InBi2N3 in P-3m1 | PET-OMat-S (machine-learned potential) | c44: 59.48 GPa | isotropic Poisson ratio (VRH): 0.328 | isotropic aggregate VP: 4.525 km s⁻¹ | polycrystalline transverse sound velocity: 2.291 km s⁻¹ | Debye temperature (elastic): 305.6 K
BiTb2O2 in I4/mmm, (100) biaxial strain, ε = +3% | DFT (r2SCAN) | density of states N(E) averaged over approximately EF ± 0.2 eV: 0.524 states/eV per atom | spin polarisation in the vicinity of the Fermi level: -76.42 % | highest spin moment of any atom: 5.786 μB
Pt6FeMn in P4/mmm, using the MnFeNi6 cell parameters | DFT (PBE) | density of states N(E) averaged over approximately EF ± 0.2 eV: 0.938 states/eV per atom | spin polarisation in the vicinity of the Fermi level: -8.45 % | highest spin moment of any atom: 3.141 μB
AlSb in F-43m | PBE+D3(BJ) | G_VRH: 29.50 GPa | modulus of elasticity (Hill average): 75.04 GPa | c11: 81.75 GPa | c12: 41.43 GPa | c44: 38.07 GPa; vs lab value: shear modulus 31.9 GPa, Young's modulus 79.4 GPa (zincblende, isotropic polycrystal average), C11 87.69 GPa (zinc blende, 300 K), C12 43.41 GPa (zinc blende, 300 K), C44 41.6 GPa (cubic ZnS structure)
rock-salt YBi in Fm-3m | DFT (PBEsol) | compression modulus: 60 GPa
SnO2 (tin(IV) oxide) in P4_2/mnm, using the RuO2 cell parameters | DFT (PBE) | nearest-neighbor distance averaged over all atoms: 1.950 Å | average distance from the Sn site to its 6 nearest neighbors: 1.982 Å
La3Mn2O7 in Cmcm | PBE+U | formation energy: -3.15 eV per atom
rutile-type calcium dibromide, under 2 GPa | HSE06@PBE | theoretical band gap: 5.93 eV
Mn2TaB6 in P6/mmm | DFT (PBEsol) | density of states N(E) averaged over approximately EF ± 0.2 eV: 0.291 states/eV per atom | spin polarisation in the vicinity of the Fermi level: -32.46 % | highest spin moment of any atom: 1.684 μB
Al4AsPSb2 in Pm | DFT (PBE) (remark: doubtful) | static εr: 12.7
Zr2Hf3S5Te5 in P3m1, (0001) plane strained biaxially by +1.5%, remaining dimensions unchanged | PBE+D3(BJ) (remark: doubtful) | density of states N(E) averaged over approximately EF ± 0.4 eV: 0.232 states/eV per atom
VGaC2 in R3m | AM05 (remark: doubtful: it includes the strain energy of another functional's geometry) | formation energy: 0.44 eV per atom
Fe6LiGe3Si in R3m | DFT (PBEsol) | net magnetization: 0.98 μB/atom
GeBi2Sb2Te7 in P3m1 | PW91 | theoretical band gap: 0.28 eV
Al2NiRu in P4/mmm | PET-OMat-S (machine-learned potential) | compression modulus: 170 GPa
PtMnGeSi in P2_1 | DFT (PBEsol) | net magnetization: 0.29 μB/atom
D022 VAl3 in I4/mmm | DFT (r2SCAN) | compression modulus: 132 GPa
kyanite (Al2SiO5), ε_[001] = +1.5%, uniaxial | SevenNet-0+D3(BJ) (machine-learned potential) | ΔE vs. the undeformed cell: 1.710 meV atom⁻¹ | uniaxial stress (tension positive): 3.969 GPa
NbTi3N4 in R-3m, (0001) biaxial strain, ε = +4.5% | PET-OMat-S (machine-learned potential) | ΔE vs. the undeformed cell: 48.05 meV atom⁻¹ | average of the two in-plane principal stresses (tension taken as positive): 17.09 GPa
sinoite (disilicon dinitride oxide) | GW (G0W0@PBE) | theoretical band gap: 6.95 eV
AlInGa2S6 in R3, +5.4% shear strain between [0001] and [1-100] | DFT (PBEsol) | directionally averaged hole effective mass (harmonic mean): 0.730 mₑ | ΔE vs. the undeformed cell: 3.912 meV atom⁻¹ | shear stress τ: 1.214 GPa
HfTi6N7 in C2/m, -0.8% uniaxial strain along [001] | DFT (r2SCAN) | maximum first-shell N–neighbour separation r_max: 2.205 Å | avg. transverse strain εT: 0.204 %
MnAgSrAs2 in I-4m2 | LAK (remark: doubtful: it includes the strain energy of another functional's geometry) | formation energy: -0.56 eV per atom
AgGaS2 (AGS) in Amm2 | DFT (PBEsol) | density of states N(E) averaged over approximately EF ± 0.4 eV: 0.215 states/eV per atom | Γ-point frequency of the computational cell's topmost phonon branch: 307.3 1/cm
Ba4MoCr3O12 in I4/mmm | PBE+U | net magnetization: 0.10 μB/atom
rock-salt titanium(III) nitride, ε_[110] = +1%, uniaxial | DFT (PBEsol) | mean atomic volume: 9.3 A^3/atom; vs lab value: unstrained TiN (Fm-3m): volume 9.51 Å³/atom (diffraction)
TaScMg2 in Pmm2, (001) plane strained biaxially by +2.4%, remaining dimensions unchanged | DFT (PBEsol) | density of states N(E) averaged over approximately EF ± 0.2 eV: 0.973 states/eV per atom | ΔE vs. the undeformed cell: 10.70 meV atom⁻¹ | average of the two in-plane principal stresses (tension taken as positive): 3.545 GPa
BiNbO4 (bismuth orthoniobate) in Cmmm | WC | theoretical band gap: 1.40 eV; vs lab value: BiNbO4 (Pnna): optical gap 3.08 eV (at an unstated temperature, by diffuse reflectance, on a polycrystal)
Ga3PSb2 in P3m1 | DFT (PBEsol) | mean atomic volume: 25.6 A^3/atom
hcp hafnium metal, (10-10) plane strained biaxially by +1.5%, remaining dimensions unchanged | DFT (PBE) | density of states N(E) averaged over approximately EF ± 0.2 eV: 0.803 states/eV per atom | mean Fermi speed: 3.898 10⁵ m/s | ΔE vs. the undeformed cell: 8.312 meV atom⁻¹ | average of the two in-plane principal stresses (tension taken as positive): 3.605 GPa
ordered Ga0.5Al0.5As in P3m1 | PBE+D3(BJ) | mean atomic volume: 23.2 A^3/atom
W2V2ZrHf in Pmma | DFT (PBEsol) | theoretical band gap: 0.00 eV